crystal	symmetry	system	method	remark	result	experimental value
tetragonal barium silver zinc antimonide (Ba2AgZn3Sb4)	P-4m2, tetragonal	-	PET-OMat-S (machine-learned potential)	-	formation energy from the elements -0.48 eV per atom	-
full-Heusler GaMnCo2	-	Lu_{Mn} defect, 1 out of 8	PBEsol+DMFT	-	largest screened d-shell local moment in the paramagnetic phase 3.332 μ_B; largest equal-time local magnetic moment of any d shell 3.539 μ_B	-
tetragonal hafnium niobium silicide (HfNb2Si2)	P4/mbm, tetragonal	(1 0 0) facet, 3.4 Å thick film	DFT-LDA	doubtful: it includes the strain energy of another functional's geometry	E_surf 2.97 J/m2	-
rhombohedral B4PAs2Sb	R3m, rhombohedral	(11-20) facet, 8.5 Å thick film	DFT-LDA	doubtful: it includes the strain energy of another functional's geometry	E_surf 1.60 J/m2	-
orthorhombic intermetallic Pt5Pd4	Immm, orthorhombic	(0 1 0) facet, 16.5 Å thick film	r2SCAN meta-GGA	-	average nearest-neighbor distance 2.713 angstrom; slab thickness d between the centres of the outermost atoms 15.36 angstrom; minimum nearest-neighbour distance 2.668 angstrom	-
rhombohedral Cu2TeBr6	R-3, rhombohedral	-	PET-MAD-S 1.6+D3(BJ) (machine-learned potential)	without LO-TO splitting	ω_max(Γ) 207 1/cm	-
trigonal scandium indium nitride (ScInN2)	P3m1, trigonal	(11-20) facet, 3.6 Å thick film	r²SCAN+D3(BJ)-ATM	-	calculated bandgap 1.70 eV	-
SnGe6Si	Cm	neutral Ge vacancy (site 10 of 12), 48-atom cell	GGA-PBEsol	doubtful: it relaxed to a cell whose proportions differ from the given one's by over 8%	near-Fermi-level density of states (DOS, window half-width ≈ 0.4 eV) 0.143 states/eV per atom	-
PtTe2	P-3m1	Sn substituting for Te, 2.78% Sn	GGA-PBEsol	-	near-Fermi-level density of states (DOS, window half-width ≈ 0.4 eV) 0.365 states/eV per atom	-
trigonal intermetallic MgLaPt	P31m, trigonal	neutral N_{i} defect, 27-atom supercell	r²SCAN+SOC	-	near-Fermi-level density of states (DOS, window half-width ≈ 0.4 eV) 0.613 states/eV per atom	-
rhombohedral intermetallic Y2VIr3	R-3m, rhombohedral	neutral v_{Ir} defect, pure-element reservoirs, 24-atom supercell	MACE-MPA-0 (machine-learned potential)	-	formation energy E_f 2.79 eV	-
rhombohedral aluminium carbide	-	Ir_{Al} defect (4-fold site), 1 out of 36	MACE-MPA-0 (machine-learned potential)	-	substitution energy 1.56 eV	-
hexagonal manganese germanide (Mn2Ge)	P63/mmc, hexagonal	-	GGA-PBEsol	-	cell parameter a 4.109 angstrom; length of lattice vector c 4.977 angstrom	-
orthorhombic intermetallic Ag7Al3	Pmm2, orthorhombic	-	HSE06 hybrid DFT	doubtful: it includes the strain energy of another functional's geometry	formation energy from the elements -0.02 eV per atom	-
cubic cesium technetium bromide (Cs2TcBr6)	Fm-3m, cubic	(1 1 0) facet, 14.8 Å thick film	r²SCAN+SOC	doubtful: it includes the strain energy of another functional's geometry	E_surf 0.12 J/m2	-
HfZr2TaN4	P3m1	neutral N vacancy (next to 3 Hf and 3 Zr), 32-atom cell	r2SCAN meta-GGA	-	near-Fermi-level density of states (DOS, window half-width ≈ 0.4 eV) 0.319 states/eV per atom	-
K3AuBr2	Immm	-	r2SCAN meta-GGA	-	V/N 36.5 Å³ per atom	-
NaBH3	P-1	K substituting for Na, 1 in 12	r2SCAN meta-GGA	-	substitution energy -0.12 eV	-
tetragonal intermetallic CaPd4In2	P42/mnm, tetragonal	-	HSE06 hybrid DFT	doubtful: it includes the strain energy of another functional's geometry	formation energy from the elements -0.67 eV per atom	-
orthorhombic YBO2Se	Cmc21, orthorhombic	Cl_{O} defect (next to 2 B), 1 out of 12	r2SCAN meta-GGA	-	calculated maximum gap around the Fermi energy 2.432 eV; calculated highest occupied to lowest unoccupied eigenvalue gap 0.000 eV	undoped YBO2Se (Cmc21): band gap 3.45 eV (optical)
trigonal intermetallic Ba2Mg6Ga3	P31m, trigonal	neutral Mg_{Ba} defect, pure-element reservoirs, 33-atom supercell	GGA-PBEsol	doubtful: the cell's symmetry or starting geometry may have kept it from a lower structure	formation energy E_f 1.72 eV	-
monoclinic Co6Ru3InMg2C3	C2/m, monoclinic	-	PBEsol+DMFT	-	calculated bandgap 0.00 eV	-
tetragonal Rb2AgBiCl6 (rubidium silver bismuth chloride)	I4/m, tetragonal	(1 0 0) facet, 14.6 Å thick film	r2SCAN meta-GGA	-	ionization energy 6.06 eV	-
monoclinic lead tin selenide (Pb5Sn2Se7)	C2/m, monoclinic	P_{Se} defect (site 4 of 4), 1 out of 14	GAM	doubtful: the cells may differ in a second way, such as a distortion that only some of them made, so their differences needn't come from the stated change	substitution energy 1.71 eV	-